{"compound": "antifluorite Na2S", "space_group": "Fm-3m", "system": "at 4 GPa", "method": "DFT (PBEsol)", "electron effective mass [electron masses]": 0.29}
{"compound": "B3 BeS", "method": "DFT (PBEsol)", "mean lattice thermal conductivity at 300 K [W/(m K)]": 182.6, "mean lattice thermal conductivity at 300 K with a single isotope of each element [W/(m K)]": 202.2}
{"compound": "WMo", "space_group": "P4/nmm", "method": "PET-OMAD-S (machine-learned potential)", "volume [Å³ per atom]": 16}
{"compound": "antifluorite Li2Se", "method": "DFT (PBE)", "volume [Å³ per atom]": 18, "observed": "volume = 18.05 Å³/atom (diffraction)"}
{"compound": "InGa3As4", "space_group": "P-4m2", "method": "DFT-LDA", "formation energy [eV per atom]": -0.3}
{"compound": "Cs2SnBr2Cl4", "space_group": "I4/mmm", "method": "r2SCAN meta-GGA", "electron effective mass [electron masses]": 0.53}
{"compound": "Cs2TeI6", "space_group": "Fm-3m", "method": "DFT (PBEsol)", "computed smallest direct gap [eV]": 1.526}
{"compound": "Cu2RhPt", "space_group": "P4mm", "method": "PET-MAD-S 1.6 (machine-learned potential)", "remark": "without LO-TO splitting", "highest zone-center phonon [cm⁻¹]": 245}
{"compound": "Ti2CGe MAX phase", "space_group": "P63/mmc", "method": "DFT-LDA", "volume [Å³ per atom]": 13}
{"compound": "β-cristobalite-like CO2", "method": "DFT-LDA", "volume [Å³ per atom]": 7, "observed": "CO2 (Pa-3): volume = 14.82 Å³/atom (150 K, diffraction)"}
{"compound": "ScCu2", "space_group": "I4/mmm", "method": "PET-OMAD-S (machine-learned potential)", "volume [Å³ per atom]": 15}
{"compound": "BeZnS2", "space_group": "P3m1", "system": "+3% biaxial strain in the (0001) plane", "method": "DFT (PBEsol)", "lattice constant a [Å]": 3.702, "lattice constant c [Å]": 5.873, "density [g/cm³]": 3.301, "mean distance to the nearest neighbour [Å]": 2.177, "shortest distance from Zn to its first shell of neighbours [Å]": 2.300, "longest distance from Zn to its first shell of neighbours [Å]": 2.313}
{"compound": "rock-salt ZrC", "space_group": "Fm-3m", "system": "at 16 GPa", "method": "DFT (PBE)", "remark": "without LO-TO splitting", "highest zone-center phonon [cm⁻¹]": 475, "observed": "ZrC (Fm-3m) at ambient pressure: zone-centre TO phonon = 13 THz (zone-centre optical mode, TO and LO not distinguished)"}
{"compound": "NbAl", "space_group": "P-3m1", "method": "r2SCAN meta-GGA", "density of states within about 0.2 eV of the Fermi level [states/eV per atom]": 0.647, "mean Fermi velocity [10⁵ m/s]": 4.210}
{"compound": "GaBAsSb", "space_group": "R3m", "system": "+1.6% biaxial strain in the (0001) plane", "method": "DFT (PBEsol)", "volume [Å³ per atom]": 21}
{"compound": "nickeline (NiAs)", "space_group": "P63/mmc", "system": "at 4 GPa", "method": "WC", "density of states within about 0.2 eV of the Fermi level [states/eV per atom]": 0.533, "mean Fermi velocity [10⁵ m/s]": 5.936}
{"compound": "anatase TiO2", "method": "DFT (PBE)", "computed smallest direct gap [eV]": 2.465, "observed": "smallest direct gap = 3.5 eV (anatase)"}
{"compound": "Y2AsP", "space_group": "P4/mmm", "method": "PET-OMAD-S (machine-learned potential)", "bulk modulus [GPa]": 78}
{"compound": "cubic perovskite CsCdF3", "system": "-1% biaxial strain in the (001) plane", "method": "rSCAN", "energy relative to the unstrained cell [meV/atom]": 1.967, "mean in-plane stress, positive in tension [GPa]": -1.405}
{"compound": "B4PN3", "space_group": "Cm", "method": "r²SCAN+rVV10", "remark": "doubtful: it includes the strain energy of another functional's geometry", "formation energy [eV per atom]": -0.7}
{"compound": "cubic LuH2", "method": "AM05", "density of states within about 0.2 eV of the Fermi level [states/eV per atom]": 0.191, "mean Fermi velocity [10⁵ m/s]": 7.239}
{"compound": "ceria (CeO2)", "space_group": "Fm-3m", "system": "-1.5% biaxial strain in the (001) plane", "method": "HSEsol", "computed smallest direct gap [eV]": 3.724, "observed": "unstrained CeO2 (cubic fluorite, Fm-3m): smallest direct gap = 3.27 eV (powder, UV-vis absorption)"}
{"compound": "Mo", "space_group": "Im-3m", "method": "WC", "density of states within about 0.2 eV of the Fermi level [states/eV per atom]": 0.623, "mean Fermi velocity [10⁵ m/s]": 7.978, "Drude plasma energy (mean over directions) [eV]": 8.863, "resistivity times mean free path, ρλ (mean over directions) [10⁻¹⁶ Ω m²]": 5.837, "observed": "plasma energy = 7.5 eV; Mo (Im-3m): product of resistivity and mean free path = 7.7 10⁻¹⁶ Ω m² (film, 295 K, by Fuchs' model, Fuchs-Sondheimer fit of resistivity against thickness)"}
{"compound": "MoPt2-type VPt2", "method": "LDA (VWN)", "density of states within about 0.2 eV of the Fermi level [states/eV per atom]": 0.684, "mean Fermi velocity [10⁵ m/s]": 4.657}
{"compound": "TiAl3-type NbGa3", "system": "+0.75% biaxial strain in the (001) plane", "method": "DFT (PBEsol)", "density of states within about 0.2 eV of the Fermi level [states/eV per atom]": 0.161, "mean Fermi velocity [10⁵ m/s]": 3.425, "Drude plasma energy (mean over directions) [eV]": 2.308, "Drude plasma energy (in the basal plane) [eV]": 2.272, "Drude plasma energy (along c) [eV]": 2.378, "resistivity times mean free path, ρλ (mean over directions) [10⁻¹⁶ Ω m²]": 44.98}
{"compound": "W2IrAg", "space_group": "Pmm2", "method": "DFT (PBE)", "computed band gap [eV]": 0.0}
{"compound": "Zn2STe", "space_group": "R3m", "system": "-0.5% uniaxial strain along [0001]", "method": "PBE+U", "hole mass (harmonic mean over directions) [m_e]": 0.239, "energy relative to the unstrained cell [meV/atom]": 0.199, "uniaxial stress, positive in tension [GPa]": -0.467}
{"compound": "NiB", "space_group": "Cmcm", "system": "+1% biaxial strain in the (001) plane", "method": "DFT (PBEsol)", "volume [Å³ per atom]": 8, "observed": "unstrained NiB (Cmcm): volume = 8.02 Å³/atom (diffraction)"}
{"compound": "defect chalcopyrite CdGa2S4", "space_group": "I-4", "system": "at 1.5 GPa", "method": "HSE03", "computed smallest direct gap [eV]": 3.251, "observed": "CdGa2S4 (thiogallate, I-4) at ambient pressure: smallest direct gap = 3.25 eV (300 K, forbidden transition, optical)"}
{"compound": "YAg2", "space_group": "I4/mmm", "method": "PET-OMAD-S (machine-learned potential)", "volume [Å³ per atom]": 20}
{"compound": "kotulskite (PdTe)", "system": "at 1 GPa", "method": "DFT (PBEsol)", "remark": "without LO-TO splitting", "highest zone-center phonon [cm⁻¹]": 189}
{"compound": "perovskite KZnF3", "method": "DFT (PBEsol)", "lattice constant a [Å]": 4.047, "density [g/cm³]": 4.044, "mean distance to the nearest neighbour [Å]": 2.191, "observed": "a = 4.05 Å, density = 4.02 g/cm³ (perovskite)"}